At the r2SCAN meta-GGA level, La2Pd3Ge (R-3m, #166) shows a heat of formation of -0.82 eV/atom.
At the MS2 level, hafnium trisulphide (HfS3) (P21/m, #11) (+3% uniaxial strain along [100]) shows a calculated minimum vertical band gap of 1.333 eV. Experiment gives HfS3 (monoclinic ZrSe3-type, P21/m) a smallest direct gap of 2.3 eV (nanostructure, UV-vis-NIR absorption).
According to r2SCAN meta-GGA, Na3VH6 (R-3, #148) (on the lattice of Na3CrH6) has a maximum spin magnetic moment on a single atom of 1.379 Bohr magnetons.
At the PET-OMat-S (machine-learned potential) level, Ca3EuSn8 (P-3m1, #164) shows a heat of formation of -0.44 eV/atom.